PtIn5 (C2/m), Hg substituting for In (site 3 of 4), 1 in 20 / r2SCAN meta-GGA / density of states within about 0.4 eV of the Fermi energy: 0.255 states/eV per atom
NbMo$_{3}$C$_{2}$N$_{2}$ (P$\bar{6}$m2, hexagonal), neutral missing N atom (VN), 32-atom cell / r²SCAN+D3(BJ)-ATM / density of states within about 0.4 eV of the Fermi energy: 0.307 states/eV per atom
ZrTiW$_{2}$Si$_{8}$ (C222, orthorhombic) / r²SCAN-L / density of states within about 0.4 eV of the Fermi energy: 0.309 states/eV per atom
orthorhombic Ni$_{2}$Si / r²SCAN-L / density of states within about 0.4 eV of the Fermi energy: 0.415 states/eV per atom
Ti$_{2}$MoCo$_{9}$ (R3m, rhombohedral), neutral missing Co atom (VCo) (site 2 of 3), 36-atom cell / r2SCAN meta-GGA / density of states within about 0.4 eV of the Fermi energy: 0.795 states/eV per atom / spin polarization ratio near the Fermi energy: -56.37 % / net magnetic moment of the simulation cell (spin only): 19.16 μ_B / largest local magnetic moment (spin contribution): 1.486 μ_B
Ta$_{2}$W$_{2}$SSe$_{7}$ (P3m1, trigonal), neutral missing Ta atom (VTa) (site 1 of 2), 48-atom cell / HSE06+D3(BJ) / density of states within about 0.4 eV of the Fermi energy: 0.251 states/eV per atom
B2 VRu (Pm-3m), Mn substituting for V, 6.25% Mn / TM (remark: doubtful: the cells may be in different spin or electronic states, so their differences needn't come from the stated change) / density of states within about 0.4 eV of the Fermi energy: 1.230 states/eV per atom
Zr5NiSb3 (P63/mcm) / MGGAC / density of states within about 0.4 eV of the Fermi energy: 0.629 states/eV per atom
Nb$_{6}$NiAu (Pm$\bar{3}$, cubic) / r2SCAN meta-GGA / density of states within about 0.4 eV of the Fermi energy: 1.135 states/eV per atom
Fe2O3 (R-3c) / r2SCAN meta-GGA (remark: doubtful: the run may have ended in a false, metastable or unconverged electronic or spin state) / density of states within about 0.4 eV of the Fermi energy: 0.288 states/eV per atom / spin polarization ratio near the Fermi energy: -95.07 % / largest local magnetic moment (spin contribution): 0.981 μ_B; vs lab value: ordered moment 4.9 μB (hematite, for Fe, bulk)
HfMoCN (P31m, trigonal), substitutional Cr impurity at the Mo site (CrMo) (6-fold site), 11.1% Cr / v2-sregTM / density of states within about 0.4 eV of the Fermi energy: 0.431 states/eV per atom
HfTa2TiSi2 (Pmc21) / BEEF-vdW / density of states within about 0.4 eV of the Fermi energy: 0.577 states/eV per atom / ΔH$_{mix}$ relative to TaTiSi (P4/mbm) and HfTaSi (P4/mbm): 2.588 meV atom⁻¹
Ta2CS2, V substituting for Ta in a sheet, 1 in 14 / DFT (PBEsol) / density of states within about 0.4 eV of the Fermi energy: 0.271 states/eV per atom
Zn25Cd2 (C2/m), close pair / r2SCAN meta-GGA / density of states within about 0.4 eV of the Fermi energy: 0.195 states/eV per atom / pair association energy (negative favors association): 0.012 eV
Co4SnSb12 (Im-3), Fe substituting for Co, 1 in 8 / DFT (PBEsol) / density of states within about 0.4 eV of the Fermi energy: 0.345 states/eV per atom
LiNi$_{2}$P$_{2}$ (I4/mmm, tetragonal) / MS-PBEl / density of states within about 0.4 eV of the Fermi energy: 0.492 states/eV per atom
Au (Im-3m), Sn substituting for Au, 1 in 54 / HISS / density of states within about 0.4 eV of the Fermi energy: 0.255 states/eV per atom
Ba3Sr3Ca8 (P-1), neutral Sr vacancy (next to 4 Ba, 6 Ca and 2 Sr), 28-atom cell / r2SCAN meta-GGA / density of states within about 0.4 eV of the Fermi energy: 1.283 states/eV per atom
Mn$_{2}$Fe$_{3}$Ni$_{5}$ (P2/m, monoclinic), neutral missing Mn atom (VMn), 30-atom cell / SOGGA11 (remark: doubtful: the cells may be in different spin or electronic states, so their differences needn't come from the stated change) / density of states within about 0.4 eV of the Fermi energy: 1.187 states/eV per atom
YPt2Si (Pnma), Ge substituting for Si, 1 in 8 / DFT-LDA / density of states within about 0.4 eV of the Fermi energy: 0.376 states/eV per atom
RhCo$_{2}$Ni$_{9}$ (P4/mmm, tetragonal), substitutional Pt impurity at the Rh site (PtRh), 1 in 4 / DFT (PBEsol) / density of states within about 0.4 eV of the Fermi energy: 1.421 states/eV per atom / spin polarization ratio near the Fermi energy: -60.45 % / net magnetic moment of the simulation cell (spin only): 39.63 μ_B / largest local magnetic moment (spin contribution): 1.790 μ_B
CuCr5Se8 (I-4m2), neutral Se vacancy (next to 3 Cr and 1 Cu), 28-atom cell / r²SCAN+rVV10 / density of states within about 0.4 eV of the Fermi energy: 0.274 states/eV per atom / spin polarization ratio near the Fermi energy: 95.58 % / net magnetic moment of the simulation cell (spin only): 32 μ_B / largest local magnetic moment (spin contribution): 3.479 μ_B
D03-ordered Fe$_{3}$Al / DFT (PBEsol) / density of states within about 0.4 eV of the Fermi energy: 1.032 states/eV per atom / spin polarization ratio near the Fermi energy: -19.51 % / largest local magnetic moment (spin contribution): 2.354 μ_B; vs lab value: ordered moment 2.18 μB (for Fe, the larger of two Fe sites' moments)
Zr$_{2}$Sn (P4/nmm, tetragonal), substitutional Ga impurity at the Sn site (GaSn), 1 in 8 / HSE12 / density of states within about 0.4 eV of the Fermi energy: 0.600 states/eV per atom